Computed values

With PET-MAD-S 1.6+D3(BJ) (machine-learned potential), we obtain for K2Na2PoSe (P4/nmm, No. 129) a formation energy of -1.2 eV per atom.

Calculations on YCu (Cmcm, No. 63) with MACE-MPA-0 (machine-learned potential) yield a formation energy of -0.3 eV per atom. Experimentally, YCu (Pm-3m) has a formation enthalpy of -0.2 eV/atom.

Calculations on Mo2Pt2S5Te3 (P3m1) with HSE06+D3(BJ) yield a formation energy of -0.3 eV per atom.

Calculations on ordered Cs0.5Rb0.5AuS0.5Se0.5 (Amm2, No. 38) with DFT-HSE06 yield a formation energy of -0.8 eV per atom.